At the DFT-PBE level, the (010) surface of PdNiSi2 (Pmc21) (17.5 Å film) (remark: doubtful: it includes the strain energy of another functional's geometry) shows a specific surface energy of 1.7 J m-2. According to DFT-PBEsol, In4AgCu3S8 (C2) has an average distance from Ag to its 4 nearest neighbors of 2.489 angstrom and an average distance from Cu to its 4 nearest neighbors of 2.284 angstrom. According to DFT-PBEsol, Cd4RbAs3 (R-3m) has a lattice constant a of 4.470 angstrom and a lattice parameter c of 36.67 angstrom. Measurements on Cd4RbAs3 (R-3m) find a = 4.475, c = 36.946 Å (200 K, diffraction). At the DFT (LDA) level, BiSb3Se3Te3 (Cm) shows a volume of 29 Å³ per atom. According to DFT-PBE, α-calcium hydride has a volume of 12 Å³ per atom. In experiments on it, the volume is 12.23 Å³/atom (293 K, diffraction). According to PBE0@PBE, the (100) surface of Al2BN3 (Cmc2_1) (13.4 Å thick layer) has a computed minimum direct energy gap of 4.729 eV. At the rigid-ion Morse (force field) level, magnesium metagermanate (C2/m) shows a modulus of rigidity (Hill average) of 31.43 GPa, a Hill-averaged Young's modulus of 88.28 GPa, a Hill-averaged Poisson ratio of 0.404, a longitudinal wave speed c_L in a polycrystal of 6.600 km s⁻¹, a transverse sound velocity v_t of the polycrystalline aggregate of 2.644 km s⁻¹ and a Debye temperature from elastic constants of 404.6 K. As measured, MgGeO3 (ilmenite structure, R-3) has a longitudinal speed of sound of 7.97 km/s (polycrystal) and a transverse speed of sound of 4.21 km/s (polycrystal). According to hybrid DFT (HSE06), the (11-20) surface of lithium niobite (P6_3/mmc) (7.2 Å thick layer) has an electron affinity of 2.3 eV. According to DFT-PBEsol, the (100) surface of NiPtGeSi (Pmn21) (3.6 Å film) has a mean nearest-neighbour (NN) spacing of 2.366 angstrom, a slab thickness between the outermost nuclei of 2.958 angstrom and a shortest interatomic distance d_min of 2.326 angstrom. According to DFT (LDA), rhombohedral antimony (R-3m) (remark: doubtful) has a DOS near E_F (about ±0.2 eV) of 0.063 states/eV per atom. According to DFT (LDA), the (001) surface of clausthalite (lead(II) selenide) (12.4 Å thick layer) has an ionization potential of 4.6 eV. According to DFT-PBEsol, La4S3OTe2 (C222) has a ΔH_f of -2.1 eV per atom. At the DFT-PBE level, 1T-MnLi2O2 shows a maximum site-projected spin moment of 4.268 μB. According to DFT-PBEsol, GaIn2Sb3 (Imm2) has a Debye temperature from elastic constants of 212.3 K. According to MACE-MPA-0 (machine-learned potential), Hg3MgSO3 (P3m1) has a volume of 19 Å³ per atom. According to WC, the (111) surface of Ga3Ti (Pm-3m) (4.5 Å thick layer) (remark: doubtful: it includes the strain energy of another functional's geometry) has a specific surface energy of 1.0 J m-2. At the PBE+D3(BJ) level, the (10-11) surface of SnLi2N2 (P-3m1) (10.0 Å thick layer) shows an ionization potential of 3.1 eV. According to PBE+D3(BJ), SnTaS2Se2 (P2/m) has a computed energy gap of 0.0 eV. According to DFT-PBEsol, a (11-20) film of LiPd (about 10 Å thick, with Ag for the outermost Li) has a mean nearest-neighbour (NN) spacing of 2.551 angstrom, a geometric thickness (center to center of the outermost atoms) of 8.638 angstrom and a nearest-neighbor distance between a substituted site and the rest of the film of 2.657 angstrom. At the PET-MAD-S 1.6 (machine-learned potential) level, Si-site In (InSi) in ordered Sn0.25Si0.25Ge0.5 (R3m) (substituted fraction x = 1/7) shows a substitutional energy of -0.3 eV. At the DFT-PBEsol level, In-site Ti (TiIn) (4-fold site) in In2CS (R3m) (substituted fraction x = 1/14) (remark: doubtful) shows a total magnetic moment per cell of 0.926 μB. According to DFT (r2SCAN), Pd substituting for Ag in AgAl5 (C2/m) (1 in 6) has a substitutional energy of -1.7 eV. According to PBE+D3(BJ), arsenic(III) selenide (C2/m) has a computed energy gap of 0.5 eV. As measured, As2Se3 (P21/c) has a band gap of 1.99 eV (single crystal, 10 K, electroabsorption). At the PBE+D3(BJ) level, SbTaS2Se2 (P-6m2) shows a bulk modulus K of 44 GPa.